Simulation summary

When AlN (P63mc) is measured, the volume is 10.43 Å³/atom (diffraction). LAK gives AlN in F-43m, No. 216 a volume per atom of 10 A^3/atom.
DFT-PBEsol gives NbPtGe in Pnma, No. 62 a volume per atom of 16 A^3/atom.
DFT-PBEsol predicts that Hf2CoIrNi2Si6 in R3m, No. 160 (1 + 1 superlattice) has a volume per atom of 15 A^3/atom.
PET-OMAD-S (machine-learned potential) gives ordered CsAuTe0.5Se0.5 in C2/m, No. 12 (2 + 2 superlattice) a volume per atom of 38 A^3/atom.